orthorhombic Ge₄NiPt [P2₁2₁2], 2 + 2 superlattice / r2SCAN / energy of formation: -0.20 eV per atom
orthorhombic Cl₄Li₂Mn [Cmmm] / WC / largest spin moment on one atom: 4.311 μB / magnetocrystalline anisotropy (positive for an easy axis): -0.003 meV/atom / magnetocrystalline anisotropy per volume (positive for an easy axis): -0.025 MJ/m³ / orbital moment of the most magnetic element: 0.006 μB
orthorhombic ordered CuAl₀.₅Ga₀.₅S₂ [P222₁], 2 + 2 superlattice / PBEsol / median energy of the optical transitions: 5.378 eV
MoP [P-6m2] / PBEsol / density of states within about 0.4 eV of the Fermi level: 0.402 states/eV per atom
YNi2Ge2 [P4/nmm] / LDA (remark: doubtful: it includes the strain energy of another functional's geometry) / energy of formation: -0.70 eV per atom
tetragonal AgAs₂Ga₃Se₂ [P-4m2] / HLE16 / hole mass (harmonic mean over directions): 0.259 m_e
tetragonal ordered ZnSe₀.₅S₀.₅ [P4/mmm], 1 + 1 superlattice / r2SCAN / density: 5.728 g/cm³ / mean distance to the nearest neighbour: 2.596 Å / lattice constant a: 3.675 Å / lattice constant c: 5.191 Å / mean distance from Se to its 6 nearest neighbours: 2.597 Å / mean distance from S to its 6 nearest neighbours: 2.597 Å
hexagonal NaSe₂Yb [P6₃/mmc] / PBEsol / volume: 24.5 Å³ per atom [expt.: NaSe2Yb (R-3m): volume 24.67 Å³/atom (298 K, diffraction)]